Computed values

| Crystal | Symmetry | System | Method | Remark | Result | lab value |
|---|---|---|---|---|---|---|
| stannite Cu2MnSnS4 | - | - | HSEsol | - | largest single-site spin moment (m_max) 4.403 μB | ordered moment 4.28 μB (for Mn, at 2 K, by neutron diffraction, on a single crystal) |
| BP | - | Si substituting for B in a sheet, 1 in 16 | PBE | - | largest single-site spin moment (m_max) 0.140 μB | - |
| ordered Fe2Al0.5Ga0.5O4 | No. 216 | - | PBEsol | - | largest single-site spin moment (m_max) 3.643 μB; enthalpy of mixing ΔH_mix from the Fd-3m end members Fe2AlO4 and Fe2GaO4 0.123 meV/atom | - |
| Ca3 Mn1 O4 | No. 12 | (0 1 0)-oriented surface, slab thickness = 8.3 Å | PBEsol | doubtful | largest single-site spin moment (m_max) 3.811 μB | - |
| spinel Sc2MnSe4 | - | - | AM05 | - | largest single-site spin moment (m_max) 4.367 μB | ordered moment 3.57 μB (for Mn, 1.25 K, neutron powder diffraction) |
| CdCl2-type CoCl2 | R-3m | - | HSE06 | - | largest single-site spin moment (m_max) 2.638 μB | ordered moment 3.1 μB (rhombohedral, for Co, neutron diffraction) |
| Ir1 K4 O4 | No. 87 | (1 0 0)-oriented surface, slab thickness = 11.7 Å | PW91 | - | largest single-site spin moment (m_max) 1.576 μB | - |
| Cs1 Fe1 S2 | No. 44 | - | r²SCAN+rVV10 | - | largest single-site spin moment (m_max) 3.268 μB | - |
| thortveitite-type Cu2P2O7 | - | (1 1 0)-oriented surface, slab thickness = 10.4 Å | r2SCAN | - | largest single-site spin moment (m_max) 0.729 μB | - |
| Co1 Mn1 P1 | No. 62 | (0 1 0)-oriented surface, slab thickness = 5.1 Å | PBE | - | largest single-site spin moment (m_max) 3.069 μB | - |
| Hf5 N5 O2 | No. 12 | vanadium incorporated on the Hf sublattice (next to 4 N and 2 O), 1/15 substitution | PBE | doubtful | largest single-site spin moment (m_max) 1.292 μB | - |
| Al2 O6 Ti1 V1 | No. 148 | - | PBEsol | - | largest single-site spin moment (m_max) 2.146 μB | - |